PET-OMAD-S (machine-learned potential) gives cubic CaF2 (-1.5% [111] uniaxial strain) an energy relative to the unstrained structure of 0.855 meV/atom and a longitudinal stress in uniaxial tension (+) or compression (−) of -1.402 GPa.
PET-OMat-S (machine-learned potential) gives HfTi2 in P6/mmm, #191 a cell volume per atom of 19.0 Å^3/atom.
DFT (PBEsol) predicts that ordered Mg0.5Cd0.5S in C2/m, #12 (remark: doubtful) has a c-axis lattice parameter of 7.488 angstrom.
OFR2 predicts that rock-salt MgSe (-4.5% [111] uniaxial strain) has a cell volume per atom of 19.5 Å^3/atom.
WC predicts that MoRu2Ni in P-6m2, #187 (at 4.5 GPa) has a mean density of states in a window of roughly ±0.2 eV centred on EF of 1.298 states/eV per atom and an average vF of 3.131 10⁵ m/s.
r2SCAN meta-GGA gives ordered Cd0.5Hg0.5Se in P4/mmm, #123 a frequency of the lowest Γ-point optical mode (negative values denote imaginary frequencies) of 40.84 cm-1.
PET-MAD-S 1.6 (machine-learned potential) gives RuRh3 in I4/mmm (remark: without LO-TO splitting) a maximum zone-center phonon frequency (no LO-TO splitting) of 208 cm-1.
HISS gives Ca3Cd6BiSb2 in C2/m, #12 (remark: doubtful) a mean density of states in a window of roughly ±0.4 eV centred on EF of 0.282 states/eV per atom.
MS2 predicts that RuCo2Ag in P3m1, #156 (remark: doubtful: it includes the strain energy of another functional's geometry) has a heat of formation of 0.28 eV per atom.
optB86b-vdW gives Be3Cd2Zn2Te7 in R3m, #160 a cell volume per atom of 27.7 Å^3/atom.
r2SCAN meta-GGA predicts that Sr2AgCuS4 in C2/m, #12 has a Debye temperature from elastic constants of 244.4 K.
HSE06 hybrid DFT gives MgTeO4 in I-4 (on the lattice of MgSeO4) a calculated minimum direct energy gap of 5.211 eV.
DFT (PBEsol) gives ordered CaSi0.5Ge0.5O3 in Pmc21, #26 a bulk modulus B0 of 64 GPa.
r2SCAN+SOC predicts that YPt2Zn3 in Imm2, #44 has a mean density of states in a window of roughly ±0.2 eV centred on EF of 0.335 states/eV per atom.
HSE06+D3(BJ) predicts that white P in P-1 (at 0.5 GPa) has a calculated minimum direct energy gap of 3.192 eV. As measured, P (fibrous red phosphorus, P-1) at ambient pressure has a band gap of 1.9 eV.
MACE-MPA-0 (machine-learned potential) predicts that MgY3O in Pm-3m, #221 has a cell volume per atom of 22.8 Å^3/atom.
r2SCAN meta-GGA predicts that ordered Ga0.75Al0.25As0.25Sb0.75 in P3m1, #156 (-2% [11-20] uniaxial strain) (remark: without LO-TO splitting) has a maximum zone-center phonon frequency (no LO-TO splitting) of 334 cm-1.
HSEsol gives LaCu2Pt3 in Cmmm, #65 a cell volume per atom of 17.0 Å^3/atom.
PBEsol0 predicts that Ba4RhAsBrCl in P2/m, #10 (+2% strain along [010], no Poisson relaxation) has a calculated minimum direct energy gap of 2.084 eV.
r2SCAN meta-GGA gives Ta2WO8 in Cm, #8 (+2.25% (001) biaxial strain) an energy relative to the unstrained structure of 22.65 meV/atom and an average in-plane stress (tensile positive) of 11.47 GPa.
HSE06 hybrid DFT gives ZnAl2GeN4 in Pm, #6 (keeping the ZnAl2SnN4 lattice) a mean nearest-neighbor separation of 1.908 angstrom and an avg. NN distance at the Ge site (4 neighbors) of 1.919 angstrom.
HSE12s gives BaRhSiO6 in P312 (remark: doubtful) a calculated electronic band gap of 0.72 eV.
SevenNet-l3i5 (machine-learned potential) predicts that KAgAsCl6 in C2, #5 has a frequency of the lowest Γ-point optical mode (negative values denote imaginary frequencies) of 11.19 cm-1.
DFT (PBEsol) gives B2PN in P-4m2 a cell volume per atom of 8.6 Å^3/atom.
DFT (PBEsol) predicts that Be2SnSiP4 in I-4 (+2% biaxial strain in the (001) plane) has a cell volume per atom of 18.4 Å^3/atom.
r2SCAN meta-GGA gives Sc3InO in Pm-3m, #221 a ρ_calc of 5.029 g/cc, a mean nearest-neighbor separation of 2.406 angstrom, a unit cell dimension a of 4.443 angstrom and an avg. NN distance at the In site (12 neighbors) of 3.142 angstrom.
HISS gives Au2AgZn in P4/mmm, #123 (at 16 GPa) a frequency of the lowest Γ-point optical mode (negative values denote imaginary frequencies) of 84.38 cm-1.
DD-r2SCANH predicts that Y2SSe2 in Immm (-3% biaxial strain in the (100) plane) has a calculated electronic band gap of 2.22 eV.
r2SCAN meta-GGA gives BeSe in P42/mnm, #136 (-1% [001] uniaxial strain) an average strain perpendicular to the loading direction of 0.261 %.
DFT (PBEsol) gives wurtzite BN (+3.38% [1-100]/[11-20] shear strain) (remark: without LO-TO splitting) a maximum zone-center phonon frequency (no LO-TO splitting) of 1120 cm-1. When unstrained BN (hexagonal layered (h-BN), P63/mmc) is measured, the highest zone-centre phonon is 1365 cm⁻¹ (powder, Raman spectroscopy).
DFT (PBEsol) predicts that MgSiF6 in Fm-3m has a cell volume per atom of 12.3 Å^3/atom.
RPA@r2SCAN gives MgSO4 in Cmcm a heat of formation of -2.15 eV per atom. In experiments on it, the formation enthalpy is -1284.9 kJ/mol (298 K).